Simulation summary

| Formula | Space group | System | Functional | Remark | Result | experiment |
|---|---|---|---|---|---|---|
| ZrTiC2 | P4/mmm | (110) surface, 4.5 Å film | PBE | - | workfunction 3.34 eV | - |
| hexagonal InGaSSe | P6$_3$mc, #186 | 2D slab, 1-layer-thick film | r2SCAN | doubtful | ionization potential 6.11 eV | - |
| orthorhombic MgZn$_2$O$_3$ | Imm2, #44 | - | r2SCAN | - | calculated band gap 1.99 eV | MgZn2O3 (alloy, P63mc): band gap = 3.99 eV (film, optical transmission) |
| monoclinic CdZnCl$_4$ | C2/m, #12 | 2D slab, 2L | PBE+D3(BJ) | - | mean nearest-neighbour distance 2.509 Å; thickness excluding van der Waals radii 8.751 Å; average spacing between adjacent layers 5.876 Å | - |